DFT results

crystal, symmetry, system, method, V/N [Å³/atom], experiment
Sr4NBiO, I4mm, -, DFT-r2SCAN, 27.2, -
fluorite-type AuIn2, -, +1.6% [111] uniaxial strain, r2SCAN+SOC, 23.5, unstrained AuIn2 (Fm-3m): volume = 22.91 Å³/atom (diffraction)
Nb4TaMo3, P4/mmm, -, PET-MAD-S 1.6 (machine-learned potential), 17.2, -
WPt, Pmma, -, DFT-r2SCAN, 15.3, -